Computed values

We ran SevenNet-l3i5 (machine-learned potential) on La2PbHfO6 (space group #148) and found that its incompressibility is 94 GPa.

When LiScN2Cl2 (space group P21/c) is calculated with LAK, the density of states within about 0.4 eV of the Fermi energy is 0.339 states/eV per atom.

Experiment gives unstrained InAs (F-43m) a highest zone-centre phonon of 216.3 cm⁻¹ (Raman line scan). When cubic indium monoarsenide (space group #216) (+2% uniaxial strain along [111]) is calculated with PBE (remark: without LO-TO splitting), the highest phonon wavenumber at q = 0 (without LO–TO splitting) is 199 1/cm.

We ran PET-OMat-S (machine-learned potential) on NbAlBi (space group #9) and found that its atomic volume is 22 Å3/atom.

We ran PBEsol on Ga4AlNP4 (space group #160) and found that its theoretical minimum direct band gap is 0.169 eV.

We ran PBEsol on GdY3Ni4Sb4 (space group P-43m) and found that its formation energy from the elements is -0.9 eV/atom.

When SbAlP2 (space group #160) is calculated with LDA (remark: without LO-TO splitting), the highest phonon wavenumber at q = 0 (without LO–TO splitting) is 484 1/cm.

Experimentally, Cu (Fm-3m) has a bulk modulus of 137.3 GPa (fcc, 300 K, resonant ultrasound spectroscopy). When fcc copper is calculated with SevenNet-0 (machine-learned potential), the incompressibility is 143 GPa.

We ran PBEsol on InGaAl2Sb4 (space group #25) (at 1 GPa) and found that its effective mass of electrons is 0.12 m0.

We ran r²SCAN on hexagonal yttrium monoaluminate (-0.8% uniaxial strain along [1-100]) and found that its mean strain normal to the load axis is 0.257 %.

We ran HSE06@PBE on a two-dimensional crystal of BiSb3Se4Te2 (+0.8% biaxial strain in its plane) and found that its theoretical minimum direct band gap is 1.519 eV.

When TaNbO5 (space group #10) (-0.75% uniaxial strain along [010]) is calculated with PBEsol, the a is 5.647 angstrom, the unit cell dimension b is 3.532 angstrom, the c is 12.00 angstrom, the crystallographic density Dx is 4.911 g/cm^3, the mean NN distance is 1.856 angstrom and the minimum first-shell distance around O is 1.805 angstrom.

We ran PBEsol on GeSi2N4 (space group #9) (+2% biaxial strain in the (001) plane) and found that its atomic volume is 11 Å3/atom.

When Al3P2As (space group #44) is calculated with PBEsol, the crystallographic density Dx is 2.837 g/cm^3, the mean NN distance is 2.382 angstrom, the a is 3.918 angstrom, the unit cell dimension b is 11.75 angstrom, the c is 5.538 angstrom and the mean distance d_avg of the 4 nearest atoms from the Al site is 2.399 angstrom.

When Al2AsSb (space group R3m) is calculated with LDA, the softest optical mode frequency at q = 0 (negative if unstable) is 57.70 1/cm.

When ordered Si0.5Ge0.25Sn0.25 (space group #160) (-3.6% biaxial strain in the (0001) plane) is calculated with MACE-MPA-0 (machine-learned potential), the strain energy is 26.00 meV/atom and the mean in-plane stress (negative in compression) is -4.779 GPa.

When GaAlBN3 (space group P3m1) is calculated with HSE06@PBE, the theoretical minimum direct band gap is 4.316 eV.

We ran PBE on Lu2FeGa8 (space group P4/mmm) and found that its atomic volume is 18 Å3/atom.

In experiments on unstrained SrSnO3 (orthorhombic, Pnma), the optical gap is 3.88 eV (powder, UV-Vis reflectance). When strontium tin oxide (space group #221) (on the lattice of SrTiO3) is calculated with GW (G₀W₀@PBE), the theoretical E_gap is 5.3 eV.

Experiment gives Pb2Rh (I4/mcm) a band gap of 0 eV (C16, a metal, no gap). When Pb2Rh (space group #140) is calculated with PBEsol, the theoretical E_gap is 0.0 eV.

We ran HSE06@PBE on elpasolite-type Cs2AgInF6 (+3% uniaxial strain along [001], other dimensions held) and found that its theoretical E_gap is 4.0 eV.

When BiSi2NbO8 (space group #119) (+2.25% uniaxial strain along [001]) is calculated with PBE, the mean strain normal to the load axis is -0.710 %.

We ran GW (G₀W₀@PBE) on LuYO3 (space group P3m1) (remark: doubtful) and found that its theoretical E_gap is 4.5 eV.

We ran rigid-ion Morse (force field) on MgNi3O4 (space group #166) (-1.2% biaxial strain in the (11-20) plane) and found that its atomic volume is 9 Å3/atom.